DFT results

Task: estimate the HSE06 hybrid DFT result for an atomically thin sheet of cadmium(II) bromide (cell parameters taken from CdCl₂).
Answer: calculated lowest direct bandgap 4.630 eV

Task: estimate the DFT-LDA result for HfNiGe2Si2 in C2 (at 5 GPa).
Answer: atomic volume 14 Å3/atom

Task: estimate the rVV10 result for HfS₂Se₂Sn in #156 (-2.25% [112̄0] uniaxial strain, lateral dimensions fixed).
Answer: lowest ω_opt(Γ) (< 0 if imaginary) 19.37 cm⁻¹

Task: estimate the DFT (PBEsol) result for thallium metaphosphate in #114 (uniaxial strain ∥ [001]: -1%).
Answer: atomic volume 16 Å3/atom

Task: estimate the SevenNet-0 (machine-learned potential) result for scandium tantalate in #4 (biaxially strained by +4.5% in the (100) plane).
Answer: atomic volume 12 Å3/atom

Q: What does PET-MAD-S 1.6 (machine-learned potential) give for AgAlCu in #74?
A: The bulk modulus B_0 is 98 GPa.

Task: estimate the HSE06@PBE result for α-sodium disulfide.
Answer: calculated lowest direct bandgap 2.783 eV

Task: estimate the DFT (PBEsol) result for O₈TaTi₂Zr in #35.
Answer: ΔE_f -3.1 eV per atom

Task: estimate the PET-MAD-S 1.6 (machine-learned potential) result for CGa₂O in #156.
Answer: atomic volume 12 Å3/atom

Q: What does DFT (PBE) give for tungsten mononitride in #186 (biaxially strained by +1.2% in the (101̄0) plane)?
A: The density of electronic states g(E) within roughly 0.2 eV on either side of the Fermi level is 0.654 states/eV per atom and the mean Fermi velocity ⟨v_F⟩ is 4.073 10⁵ m/s.

Q: What does DFT (PBEsol) give for CdTe₂Zn in #160?
A: The calculated band gap is 0.8 eV.

Q: What does r2SCAN meta-GGA give for NiAs-type vanadium phosphide (remark: doubtful: a missing or small moment may come from starting with too little spin, or none)?
A: The atomic volume is 13 Å3/atom.
Experiment gives it a volume of 13.62 Å³/atom (diffraction).

Task: estimate the DFT (PBE) result for CdSSeSn in #123 (P = 3 GPa).
Answer: density of electronic states g(E) within roughly 0.2 eV on either side of the Fermi level 0.183 states/eV per atom and mean Fermi velocity ⟨v_F⟩ 7.427 10⁵ m/s

Task: estimate the PBE+D3(BJ) result for copper in #225.
Answer: density of electronic states g(E) within roughly 0.2 eV on either side of the Fermi level 0.296 states/eV per atom and mean Fermi velocity ⟨v_F⟩ 10.94 10⁵ m/s

Q: What does PBE+D3(BJ) give for AlB₃N₄ in #25 (P = 4.5 GPa)?
A: The atomic volume is 9 Å3/atom.

Task: estimate the HSE06 hybrid DFT result for CuO₆WZr in #102.
Answer: magnetic moment 0.1 μ_B/atom